Task: estimate the r2SCAN meta-GGA result for a (100)-oriented LaTeSe2O surface (P4/nmm, No. 129) (6.2 Å film).
Answer: work function φ 4.70 eV

Task: estimate the MS-PBEl result for a (10-10)-oriented TiRhP surface (P-62m, No. 189) (5.4 Å film) (remark: doubtful: the cell's symmetry or starting geometry may have kept it from a lower structure).
Answer: DOS within ~0.2 eV of E_F 1.310 states/eV per atom

When Sr3SiO (Pnma) is measured, the optical gap is 0.84 eV (from a Tauc plot for a direct gap, at room temperature, by diffuse reflectance, on a pressed powder).
Task: estimate the DFT (PBEsol) result for Sr3SiO (Imma, No. 74) (remark: doubtful: the gap is so narrow that the bands may be crossed or inverted).
Answer: calculated E_g 0.07 eV

Q: What does DFT-LDA give for a (100)-oriented MoCr3Rh4 surface (I4/mmm, No. 139) (3.7 Å film) (remark: not the ground state)?
A: The work function φ is 4.70 eV.

Q: What does r2SCAN meta-GGA give for a neutral Zn vacancy in Nb2Rh3Zn (P4/mmm) (24-atom cell)?
A: The DOS within ~0.4 eV of E_F is 0.811 states/eV per atom.

Task: estimate the AM05 result for the Sb_In^× defect (site 3 of 5) in ordered InP0.4Sb0.6 (Cm, No. 8) (40-atom cell).
Answer: calculated E_gap (HOMO-LUMO) 0.000 eV

Q: What does HISS+SOC give for the (100) surface of InAl4Sb5 (I-4) (19.7 Å film)?
A: The ionization energy is 5.14 eV.

Task: estimate the r²SCAN+rVV10 result for the Ti_Lu defect in KLi2LuSb2 (P-3m1, No. 164) (1 in 4) (remark: doubtful: the moment doesn't fit the electron count, so bands are partly filled on this k-mesh).
Answer: net μ_spin per cell 1.281 Bohr magnetons and largest local magnetic moment (spin contribution) 1.414 Bohr magnetons

Q: What does PET-OMat-S (machine-learned potential) give for MgLi2SiSe3S (Cm)?
A: The isotropic aggregate V_S is 2.398 km s⁻¹ and the Debye temperature from elastic wave velocities is 280.5 K.

Task: estimate the DFT (PBEsol) result for CoCuCr2O8 (C2/m) (remark: doubtful).
Answer: R at 589 nm 32.24 % and k at 193 nm 1.621

Task: estimate the DFT-LDA result for MgScZr (I4mm, No. 107) (remark: doubtful: it includes the strain energy of another functional's geometry).
Answer: formation energy per atom -0.02 eV atom⁻¹

Q: What does BLYP give for YPdSn (P31m, No. 157)?
A: The DOS within ~0.4 eV of E_F is 0.417 states/eV per atom.

Task: estimate the DFT (PBEsol) result for a neutral Hf-on-Zn antisite (site 3 of 3) in Hf6CuZn5 (C2/m) (24-atom cell).
Answer: DOS within ~0.4 eV of E_F 0.911 states/eV per atom

Q: What does HSE06 hybrid DFT give for CrMo2C2 (C2/m, No. 12)?
A: The atomic volume is 11.0 Å³/atom.

Task: estimate the HSE06 hybrid DFT result for the Bi_As^× defect in Ga4AsBi3 (P-43m, No. 215) (32-atom cell).
Answer: DOS within ~0.4 eV of E_F 0.034 states/eV per atom

Q: What does HSE06 hybrid DFT give for Cs3Ag3As2 (R-3m, No. 166)?
A: The Hill-averaged shear modulus G_H is 7.04 GPa, the Young's modulus (Voigt–Reuss–Hill average) is 18.74 GPa, the c11 is 29.00 GPa, the c12 is 9.42 GPa, the c13 is 14.11 GPa and the c33 is 34.87 GPa.

Q: What does TASK give for Hf3PtS8 (P2/m) (remark: doubtful)?
A: The hole conductivity effective mass (directional harmonic mean) is 0.814 m₀.

Q: What does DFT (PBEsol) give for a thin film exposing the (010) face of ordered Hg0.75Zn0.25S (about 8 Å thick (on the ordered crystal's own axes), with Te for the outermost S)?
A: The electron affinity (EA) is 4.10 eV.

Q: What does r²SCAN+SOC give for La3Ag3In (P-1) (remark: doubtful: it includes the strain energy of another functional's geometry)?
A: The formation energy per atom is -0.33 eV atom⁻¹.

Q: What does DFT (PBEsol) give for a (110)-oriented FePt2Zn surface (P4/mmm, No. 123) (5.9 Å film)?
A: The DOS within ~0.2 eV of E_F is 0.726 states/eV per atom, the spin polarization near the Fermi level is -38.03 % and the largest local magnetic moment (spin contribution) is 3.225 Bohr magnetons.

Task: estimate the DFT (PBEsol) result for a (10-11)-oriented Mo3N2 surface (R-3m, No. 166) (7.3 Å film).
Answer: work function φ 4.65 eV

Task: estimate the HSEsol result for a (0001)-oriented Ta2NbCo9 surface (R-3m, No. 166) (12.3 Å film) (remark: doubtful: it includes the strain energy of another functional's geometry).
Answer: surface energy per unit area 0.93 J m⁻²

Q: What does rev-vdW-DF2 give for As substituting for Ge (site 1 of 5) in SnSi6C2Ge5 (P1) (1 in 10) (remark: doubtful: it includes the strain energy of another functional's geometry)?
A: The substitution energy E_sub is 0.44 eV.

Q: What does HISS give for the Mo_Cu^× defect in MoCuAl2 (P4/mmm, No. 123) (32-atom cell)?
A: The DOS within ~0.4 eV of E_F is 0.226 states/eV per atom, the spin polarization near the Fermi level is 1.43 % and the largest local magnetic moment (spin contribution) is 1.267 Bohr magnetons.

Task: estimate the r2SCAN meta-GGA result for the Al_Zn defect (site 3 of 5) in Ba2AgZn7 (P-4m2, No. 115) (1 in 28).
Answer: unit-cell parameter a 4.539 Å, lattice parameter c 10.81 Å, average bond length at the dopant site (4 nearest neighbors) 2.629 Å and relative change in volume per atom 0.138 %

Q: What does MS-PBEl give for Hf2Pd2Te7Cl (P-3m1, No. 164) (middle pair) (remark: doubtful: it includes the strain energy of another functional's geometry)?
A: The E(pair) − E(isolated defects) is 1.202 eV.

Task: estimate the SevenNet-l3i5 (machine-learned potential) result for ordered Mg0.25Hg0.25Zn0.5Se0.75S0.25 (Cm, No. 8).
Answer: bulk modulus B 51 GPa

Q: What does MGGAC give for Pt5CuP (P4/mmm, No. 123)?
A: The DOS within ~0.4 eV of E_F is 0.673 states/eV per atom.

Task: estimate the DFT (PBEsol) result for a (311)-oriented CmO2 surface (Fm-3m, No. 225) (9.7 Å film).
Answer: total magnetic moment per atom 2.00 μB/atom

Task: estimate the DFT (PBEsol) result for Zn substituting for Ni (4-fold site) in AuNi5Te8 (I-4m2) (1 in 10).
Answer: DOS within ~0.4 eV of E_F 0.605 states/eV per atom

Q: What does r²SCAN-L give for Ba2CaB2Se2S4 (P-1, No. 2) (remark: doubtful: it includes the strain energy of another functional's geometry)?
A: The energy of mixing ΔE_mix (reference states: Ba2CaB2S6 and Ba2CaB2Se6, both in space group C2/m) is 5.044 meV atom⁻¹.

Q: What does r2SCAN meta-GGA give for HfTa4Nb5 (P4/mmm, No. 123)?
A: The atomic volume is 18.4 Å³/atom.